Calculated properties

Task: estimate the HSE06@PBE result for Sn2PtS5Se (P3m1) (-0.5% uniaxial strain along [0001]).
Answer: theoretical lowest direct band-gap energy E_dir 2.017 eV

Experiment gives unstrained CoNi3 (alloy, Fm-3m) an ordered moment of 1.9 μB (for Co, neutron diffuse scattering).
Task: estimate the r²SCAN result for CoNi3 (Cmmm) (+2% biaxial strain in the (001) plane).
Answer: density of states within about 0.2 eV of the Fermi energy 0.985 states/eV per atom, average Fermi velocity 3.101 10⁵ m/s, spin polarization near the Fermi level -73.42 % and maximum atom-resolved spin moment 1.936 μ_B